Calculated properties

* lead-tin yellow type I (Pb₂SnO₄) [P4₂/mbc]: r2SCAN shear modulus G 15 GPa, Young's modulus 42 GPa
* K₇BiTe₂ [Immm]: r²SCAN+rVV10 shear modulus G 8 GPa, Young's modulus 20 GPa
* Ti₅Re₃Ru [P3m1]: r2SCAN shear modulus G 96 GPa, Young's modulus 250 GPa
* Ag₂ZnSiSe₄ [I222]: r²SCAN+rVV10 shear modulus G 18 GPa, Young's modulus 46 GPa
* Sc₄RhSn₄ [C2/m]: r2SCAN shear modulus G 34 GPa, Young's modulus 91 GPa
* hexagonal tantalum diboride: r²SCAN+rVV10 shear modulus G 209 GPa, Young's modulus 516 GPa [measured: shear modulus 228 GPa (powder), Young's modulus 478 GPa (ceramic, 298 K, extrapolated to zero porosity)]
* TiV₄O₁₂ [P2₁3]: r²SCAN+U shear modulus G 35 GPa, Young's modulus 89 GPa
* Zn₅S₃F₄ [C222₁]: r²SCAN+rVV10 shear modulus G 32 GPa, Young's modulus 86 GPa
* LiIrAsP [P6₃mc]: r2SCAN shear modulus G 59 GPa, Young's modulus 153 GPa
* SrB₂O₃F₂ [P2₁/c]: r2SCAN shear modulus G 63 GPa, Young's modulus 156 GPa
* Ni₃SiBi₂ [P6₃/mmc]: r2SCAN shear modulus G 26 GPa, Young's modulus 68 GPa
* Li₂FeO₂ [P4₂/nmc]: r²SCAN+U shear modulus G 39 GPa, Young's modulus 102 GPa
* MgBe₄TeSe₄ [Cc]: r²SCAN+rVV10 shear modulus G 39 GPa, Young's modulus 100 GPa
* Ti₅Mo₂Zn₂C₆ [R-3m]: r2SCAN shear modulus G 140 GPa, Young's modulus 344 GPa
* Y5Zr3N8 [R-3m]: r²SCAN+rVV10 shear modulus G 153 GPa, Young's modulus 368 GPa
* InSi32Sb8 [R-3m]: r2SCAN shear modulus G 22 GPa, Young's modulus 55 GPa